Calculated properties

PBE run on Al4As2S3 (P-6m2) finished: atomic volume = 20.1 A^3/atom
PBE run on silver niobate (R-3) finished: atomic volume = 13.9 A^3/atom; vs measured: AgNbO3 (Pbcm): volume 12.15 Å³/atom (292 K, diffraction)
CHGNet 0.3.0+D3(BJ) (machine-learned potential) run on Sb2Te3 (R-3m) finished: atomic volume = 31.6 A^3/atom; vs measured: volume 31.97 Å³/atom (302 K, diffraction)
CHGNet 0.3.0 (machine-learned potential) run on Zn4CdSe5 (I-4m2) finished: atomic volume = 24.8 A^3/atom
PET-OMat-S (machine-learned potential) run on L21 InCu2Sc finished: atomic volume = 16.5 A^3/atom; vs measured: volume 16.09 Å³/atom (diffraction)
r2SCAN run on Pt (Fm-3m) finished: atomic volume = 15.3 A^3/atom; vs measured: volume 15.09 Å³/atom (diffraction)
PBEsol run on Au2Pt3Ag (C2) finished: atomic volume = 15.9 A^3/atom
SevenNet-0 (machine-learned potential) run on AlInN2 (Pmn2_1) finished: atomic volume = 13.1 A^3/atom
PET-MAD-S 1.6 (machine-learned potential) run on AlIn4P2As3 (I-4m2) finished: atomic volume = 26.2 A^3/atom
MACE-MPA-0 (machine-learned potential) run on Ca2TiNbO6 (P4/mmm) finished: atomic volume = 12.5 A^3/atom
rev-vdW-DF2 run on BiSbSeTe2 (Pm) finished: atomic volume = 32.0 A^3/atom
SevenNet-l3i5 (machine-learned potential) run on Au2Sc4LiNaO8 (P-1) finished: atomic volume = 14.0 A^3/atom
r2SCAN+D3(BJ) run on Hf2ZrS4Se2 (Cm) finished: atomic volume = 23.5 A^3/atom
r2SCAN run on MgCd2SeTe2 (P3m1) finished: atomic volume = 32.2 A^3/atom
PBE run on NiCoAsP (Pmm2) finished: atomic volume = 13.2 A^3/atom
LDA run on 6H-zinc sulfide (P6_3mc) finished: atomic volume = 18.7 A^3/atom; vs measured: ZnS (16-layer polytype, P63mc): volume 19.78 Å³/atom (diffraction)
rigid-ion Morse (force field) run on Zr4Sr3BaO12 (Pm) (remark: doubtful) finished: atomic volume = 14.3 A^3/atom
GFN1-xTB (tight binding) run on SnSi7Ge8 (F-43m) finished: atomic volume = 23.6 A^3/atom
MACE-MPA-0+D3(BJ) (machine-learned potential) run on cubic strontium titanate (Pm-3m) finished: atomic volume = 12.0 A^3/atom; vs measured: volume 11.85 Å³/atom (diffraction)
PBEsol run on CdMgO2 (P-4m2) finished: atomic volume = 13.9 A^3/atom
EAM (force field) run on L12 Cu3Pt finished: atomic volume = 11.8 A^3/atom
PBEsol run on Ga3AlN4 (Cm) finished: atomic volume = 11.1 A^3/atom
MACE-MPA-0 (machine-learned potential) run on Ti2TaHfO8 (Cmm2) finished: atomic volume = 11.6 A^3/atom
SevenNet-l3i5+D3(BJ) (machine-learned potential) run on Ga3InN4 (P-43m) finished: atomic volume = 12.5 A^3/atom
r2SCAN run on Ba2TiSnO6 (Fm-3m) finished: atomic volume = 13.4 A^3/atom
PBEsol run on In2AlF9 (P-3m1) finished: atomic volume = 15.6 A^3/atom
r2SCAN run on LiPSe2 (C2/m) finished: atomic volume = 21.8 A^3/atom
PET-OMat-S+D3(BJ) (machine-learned potential) run on Ga2In4Se3S3 (Cm) finished: atomic volume = 24.4 A^3/atom
PBE run on Al8C3Si2Ge (Cm) finished: atomic volume = 16.1 A^3/atom
PBE run on Li4Cd2SnPd (P4/mmm) finished: atomic volume = 17.1 A^3/atom
PBE run on Au2LiCsS2 (C2/m) finished: atomic volume = 32.9 A^3/atom
PET-OMAD-S+D3(BJ) (machine-learned potential) run on Ga4TeSe3 (P2/m) finished: atomic volume = 24.2 A^3/atom